DFT results

## Ba2SrTi3O9 [Cmmm], +2% biaxial strain in the (001) plane, other dimensions held
DFT-PBEsol results
calculated energy band gap: 1.68 eV

## InGaAs₂ [P3m1, No. 156], (0001) biaxial strain, ε = +1.6%
DFT (LDA) results
calculated energy band gap: 0.00 eV
experiment: Ga0.5In0.5As (alloy, F-43m): band gap 0.72 eV (polycrystal, 300 K, direct, n = 5e16 to 2.5e18 cm-3, photoconductivity)

## Ti₃Nb₂VN₆ [Amm2, No. 38], (001) biaxial strain, ε = +3%
DFT-r2SCAN results
volume: 10.2 Å³/atom

## TaNbW₅Mo [R3m, No. 160], (0001) biaxial strain, ε = -0.8%
SevenNet-l3i5 (machine-learned potential) results
total energy per atom referenced to zero strain: 2.273 meV atom⁻¹
mean in-plane normal stress in the tension-positive convention: -2.758 GPa

## nitratine (NaNO3) [R-3c], -1% uniaxial strain along [11-20]
DFT-r2SCAN results
calculated energy band gap: 3.55 eV

## WMoP₂As₂ [Cm, No. 8], -1% strain applied along the [001] axis
vdW-DF-cx results
calculated energy band gap: 0.00 eV

## Ag₃Cu₃N₂ [P4̄m2, No. 115], +1.5% strain applied along the [110] axis
DFT-PBE results
volume: 17.1 Å³/atom

## platinum diselenide, two-dimensional structure
CHGNet 0.3.0 (machine-learned potential) results
remark: without LO-TO splitting
maximum zone-center phonon frequency (no LO-TO splitting): 161 cm^-1

## zirconium titanate [I4̄m2, No. 119], -0.5% strain applied along the [110] axis
rigid-ion Morse (force field) results
remark: without LO-TO splitting
maximum zone-center phonon frequency (no LO-TO splitting): 945 cm^-1
experiment: unstrained ZrTiO4 (alloy, Pbcn): highest zone-centre phonon 799 cm⁻¹ (Raman spectroscopy)

## PZT 50/50 [Pmm2, No. 25]
DFT-r2SCAN results
remark: doubtful
electron effective mass m*: 1.15 mₑ

## Li2ScSbS4 [C2/m]
DFT-PBE results
hole effective mass (harmonic mean over directions): 0.598 mₑ

## Sb₂V₂P₃Cl₃ [Pmm2, No. 25], at a pressure of 2 GPa
DFT-PBEsol results
cell parameter a: 3.324 Å
b lattice parameter: 8.925 Å
c-axis lattice parameter: 6.915 Å
volumetric mass density: 4.409 g cm⁻³
nearest-neighbor distance averaged over all atoms: 2.359 Å
distance from antimony to the closest atom in its first coordination shell: 2.633 Å

## Na₄CuPdF₈ [P1̄, No. 2], (001) biaxial strain, ε = +1.2%
DFT-r2SCAN results
net magnetic moment μ: 0.07 Bohr magnetons per atom

## YInN₂ [Cm, No. 8], (010) biaxial strain, ε = +2.4%
DFT-PBEsol results
cell parameter a: 17.64 Å
b lattice parameter: 3.351 Å
c-axis lattice parameter: 5.986 Å
volumetric mass density: 6.925 g cm⁻³
nearest-neighbor distance averaged over all atoms: 2.363 Å
distance from yttrium to the closest atom in its first coordination shell: 2.369 Å

## SnSSe [C2/m, No. 12]
GW (G₀W₀@PBE) results
calculated min. direct gap: 1.556 eV

## Pt₄GeSi₃ [Pm, No. 6]
r²SCAN+rVV10 results
density of electronic states g(E) within roughly 0.2 eV on either side of the Fermi level: 0.219 states/eV per atom

## NbMoS₄, two-dimensional structure
DFT-PBE results
remark: doubtful: the gap is so narrow that the bands may be crossed or inverted
calculated min. direct gap: 0.208 eV

## Li₂CuAlAs₂ [R3m, No. 160], at a pressure of 10 GPa
DFT-PBE results
volume: 15.2 Å³/atom

## PdPt₂Ni [Pmmm, No. 47], -3.6% strain applied along the [010] axis
PET-OMat-S (machine-learned potential) results
total energy per atom referenced to zero strain: 5.436 meV atom⁻¹
uniaxial stress σ (positive in tension): -3.095 GPa

## Sn2Ge3SSe4 [Cm], -1% biaxial strain in the (001) plane
DFT-r2SCAN results
volume: 24.7 Å³/atom

## alpha-quartz silicon dioxide
rVV10 results
volume: 12.7 Å³/atom
experiment: volume 12.57 Å³/atom (diffraction)

## Ce2CoO4 [I4/mmm]
MACE-MPA-0 (machine-learned potential) results
volume: 13.3 Å³/atom

## BaCaHfZrO₆ [I4̄, No. 82]
DFT-r2SCAN results
volume: 13.8 Å³/atom

## vanadium(III) oxyfluoride [P2₁/c, No. 14]
DFT (LDA) results
volumetric mass density: 4.939 g cm⁻³
nearest-neighbor distance averaged over all atoms: 1.980 Å
cell parameter a: 4.980 Å
b lattice parameter: 4.782 Å
c-axis lattice parameter: 4.951 Å
lattice angle β of the conventional cell: 101.5 degrees
experiment: VOF (rutile, P42/mnm): density 4.41 g/cm³ (X-ray density, X-ray cell)